crystal; symmetry; system; method; remark; result; expt.
SrYAgTe3; Cmcm; -; DFT (PBEsol); -; effective mass of electrons 0.68 m0; -
CdSn3S4; P4/mmm; in the CdSn3Se4 lattice; DFT (PBEsol); without LO-TO splitting; top zone-centre optical mode 219 cm-1; -
Ba2InAuAs2; P-6m2; -; DFT (r2SCAN); -; "density ρ 6.832 g/cm^3; mean nearest-neighbour distance 2.951 Å; a-axis lattice constant 4.649 Å; cell length c 9.559 Å; ⟨d⟩ from the In site to its 3 NNs 2.684 Å"; -
CaMgCdSb2; Cm; -; DFT-LDA; -; V/N 26.6 Å³ per atom; -
MgHgO2; R-3m; -; DD-r2SCANH; -; computed band gap 3.81 eV; -
WTiC2; P31m; -; PET-OMat-S (machine-learned potential); -; "Hill shear modulus 102.9 GPa; Hill Young's modulus EH 269.5 GPa; C11 337.2 GPa; C12 199.3 GPa; C13 129.1 GPa; C33 549.5 GPa"; -
CoMoN2; P63/mmc; -; WC; -; "electronic DOS in a window of about ±0.2 eV centered on the Fermi energy 0.699 states/eV per atom; spin polarization ratio near the Fermi energy -76.97 %; maximum local spin moment 2.379 Bohr magnetons"; -
KSc2BiO6; R3; under 8 GPa pressure; DFT (PBEsol); -; static dielectric constant ε0 13.7; -
Zn3Al2Te6; R3; -; DFT (r2SCAN); -; V/N 30.4 Å³ per atom; -
CsNaS; P-6m2; -; DFT (PBEsol); -; "reciprocal of the direction-averaged inverse hole effective mass 0.732 m0; Hill shear modulus 10.09 GPa; Hill Young's modulus EH 26.03 GPa; C11 43.52 GPa; C12 23.16 GPa"; -
montroydite (HgO); Pnma; +2.25% shear deformation between [100] and [001]; HSE06+D3; -; lowest Γ-point phonon frequency excluding acoustic modes (imaginary reported as negative) 36.89 cm-1; -
Ra2ZrSnO6; Fm-3m; -; r2SCAN+D3(BJ); doubtful; reciprocal of the direction-averaged inverse hole effective mass 1.324 m0; -
ScZrSi4; F-43m; -; DFT (PBEsol); -; "direction-averaged ωp 5.286 eV; mean ρ0 × λ over crystal directions 9.327 10⁻¹⁶ Ω m²; VRH Poisson's ratio 0.482; polycrystalline longitudinal sound velocity 5.357 km s⁻¹; transverse elastic wave velocity in the polycrystal 1.006 km s⁻¹; θD^el 138.5 K"; -
MnPt; Pmma; -; r2SCAN+rVV10; -; "electronic DOS in a window of about ±0.4 eV centered on the Fermi energy 0.373 states/eV per atom; maximum local spin moment 4.128 Bohr magnetons"; MnPt (P4/mmm): ordered moment = 4.3 μB (for Mn, atomically ordered)
NiCuAl2; P-6m2; -; r2SCAN+rVV10; -; ΔEf -0.30 eV atom⁻¹; -
Ti5Fe; P4/mmm; -; hybrid DFT (HSE06); -; computed band gap 0.00 eV; -
CoAuNi; I4mm; -; DFT (r2SCAN); -; magnetic moment 0.88 μ_B/atom; -
Ga5AlPSb5; P3m1; -; r2SCAN+SOC; -; V/N 27.5 Å³ per atom; -
Ag2ScGaSe4; I-4; -; PET-MAD-S 1.6 (machine-learned potential); -; "C44 13.22 GPa; VRH Poisson's ratio 0.406; polycrystalline longitudinal sound velocity 3.582 km s⁻¹; transverse elastic wave velocity in the polycrystal 1.423 km s⁻¹; θD^el 161.5 K"; -
BaSiTeO6; P-6c2; -; DD-r2SCANH; -; computed band gap 6.93 eV; -
NbCuNi6; Cmmm; -3% isotropic strain within the (001) plane; DFT (PBEsol); -; lowest Γ-point phonon frequency excluding acoustic modes (imaginary reported as negative) 112.4 cm-1; -
MgZn5O6; P-3m1; uniaxial strain ∥ [0001]: +1%; DFT (r2SCAN); without LO-TO splitting; top zone-centre optical mode 616 cm-1; -
TiWVC3; P3m1; -; HSE12s; -; computed band gap 0.00 eV; -
GaGe3C3N; Pm; -; DFT (PBEsol); without LO-TO splitting; top zone-centre optical mode 769 cm-1; -
MgNb2O2F8; C2/m; -; SevenNet-l3i5+D3(BJ) (machine-learned potential); -; B0 22 GPa; -
LaCuSb; P-6m2; -; PET-MAD-S 1.6 (machine-learned potential); -; ΔEf -0.88 eV atom⁻¹; -
VCu2; P6/mmm; -; SevenNet-0 (machine-learned potential); -; "Hill shear modulus 69.47 GPa; Hill Young's modulus EH 183.4 GPa; C11 279.5 GPa; C12 117.7 GPa; C13 112.5 GPa; C33 283.3 GPa"; -
Fe2GaGe; Fm-3m; -; hybrid DFT (HSE06); -; "electronic DOS in a window of about ±0.2 eV centered on the Fermi energy 0.260 states/eV per atom; average vF 7.518 10⁵ m/s; Hill shear modulus 110.7 GPa; Hill Young's modulus EH 284.7 GPa; C11 394.0 GPa; C12 134.8 GPa"; -
K4Pb2Bi3Sb; Cm; -; PET-MAD-S 1.6 (machine-learned potential); -; B0 13 GPa; -
HfTiMoCo; P4mm; in the HfTiMoPt lattice; DFT (PBEsol); -; "electronic DOS in a window of about ±0.2 eV centered on the Fermi energy 0.984 states/eV per atom; average vF 3.146 10⁵ m/s; spin polarization ratio near the Fermi energy -7.24 %; maximum local spin moment 0.563 Bohr magnetons"; -
baddeleyite-type TiO2; -; -; hybrid DFT (HSE06); -; computed minimum vertical band gap 3.926 eV; TiO2 (anatase, I41/amd): smallest direct gap = 3.98 eV (experiment quoted from earlier work)
Pd2NiAl3; P4/mmm; -; vdW-DF-C09; -; ΔEf -0.79 eV atom⁻¹; -